- O$_4$ScTa (space group P-4m2), under 7.5 GPa pressure: PET-OMat-S (machine-learned potential) mean atomic volume 10.4 Å^3/atom
- Mo$_6$W (space group Fmmm): PET-MAD-S 1.6 (machine-learned potential) bulk modulus 182 GPa
- orthorhombic tridymite (O$_2$Si) (space group C222$_1$), under uniaxial strain of +0.8% in the [100] direction: SevenNet-l3i5+D3(BJ) (machine-learned potential) frequency of the lowest Γ-point optical mode (negative values denote imaginary frequencies) 51.96 cm-1
- AlAsBN (space group R3m), -0.75% biaxial strain parallel to (0001): CHGNet 0.3.0 (machine-learned potential) frequency of the lowest Γ-point optical mode (negative values denote imaginary frequencies) 137.4 cm-1
- Mo$_3$Se$_8$Ta (space group Imm2), +1% biaxial strain parallel to (010): PBE+D3(BJ) mean atomic volume 20.4 Å^3/atom
- ordered Zr$_{0.5}$Ti$_{0.5}$Se$_2$, 2D sheet, in-plane ε$_{xx}$ = ε$_{yy}$ = +1%: RPBE EA 5.30 eV
- O$_7$ScSi$_2$Y (space group C2), lattice parameters set to ScInSi$_2$O$_7$ values: SevenNet-l3i5 (machine-learned potential) (remark: without LO-TO splitting) highest-frequency Γ mode without LO–TO splitting 1044 cm-1
- FeCoB2 (space group Pmn21): PET-OMat-S (machine-learned potential) (remark: without LO-TO splitting) highest-frequency Γ mode without LO–TO splitting 731 cm-1
- C, 2D sheet, +4% in-plane uniaxial strain perpendicular to the shortest lattice vector: PBE calculated bandgap energy 0.00 eV
- CoRuNi (space group P3m1): vdW-DF-cx ΔE$_f$ 0.15 eV atom⁻¹
- O$_6$SrTiY$_2$ (space group R32): r2SCAN (remark: doubtful) harmonic mean of the directional hole effective masses 2.225 m_0
- ZrGeO4 (space group P-4m2): PBEsol electron effective mass m* 0.25 m_0
- MnP-type NiSi (space group Pnma), -0.5% biaxial strain parallel to (001): r2SCAN mean atomic volume 11.8 Å^3/atom; vs experimental value: unstrained NiSi (Pnma): volume 12.09 Å³/atom (diffraction)
- S$_4$SnTi (space group P-3m1), -1.2% biaxial strain parallel to (0001): r2SCAN+rVV10 calculated bandgap energy 0.47 eV
- BiFe$_2$O$_6$Ti (space group R3), under uniaxial strain of -0.75% in the [0001] direction: PBEsol (remark: not the ground state) mean atomic volume 11.4 Å^3/atom
- Hf2S3Te (space group Ima2): r2SCAN (remark: doubtful: the gap is so narrow that the bands may be inverted) electron effective mass m* 0.47 m_0
- fcc Ag: SevenNet-l3i5 (machine-learned potential) mean atomic volume 18.1 Å^3/atom; vs experimental value: volume 17.05 Å³/atom (293 K, diffraction)
- Ga2Al2SbAs3 (space group P-4m2): PBEsol c$_{13}$ 47.73 GPa, c$_{33}$ 100.1 GPa, c$_{44}$ 46.33 GPa, ν$_H$ 0.260, calculated Vickers hardness (empirical relation) 5.611 GPa, polycrystalline P-wave velocity 4.988 km s⁻¹
- BiO$_2$Y$_2$ (space group I4/mmm), +0.75% biaxial strain parallel to (001): PBEsol out-of-plane strain normal to (001) -0.479 %
- TiAl3-type Ni$_3$Ta: PET-OMat-S (machine-learned potential) mean atomic volume 12.3 Å^3/atom; vs experimental value: volume 12.26 Å³/atom (diffraction)
- Sn2GeSi (space group P3m1), +1.5% biaxial strain in the (0001) plane: PBE energy difference ΔE with respect to the unstrained lattice 4.385 meV/atom, average in-plane normal stress (+ tensile, − compressive) 1.634 GPa
- HgMg$_2$O$_4$Zn (space group P4mm), P4mm atomic arrangement with 29% mixed pairs: LDA (remark: doubtful) D(E) averaged from about 0.4 eV below to about 0.4 eV above E$_F$ 0.062 states/eV per atom
- SiSeI2 (space group C2/m): PBE D(E) averaged from about 0.2 eV below to about 0.2 eV above E$_F$ 0.429 states/eV per atom
- F$_3$KMn (space group Imma): PBE+U maximum local spin moment 4.660 μB; vs experimental value: F3KMn (Pnma): ordered moment 4.8 μB (for Mn, 10 K, neutron powder diffraction)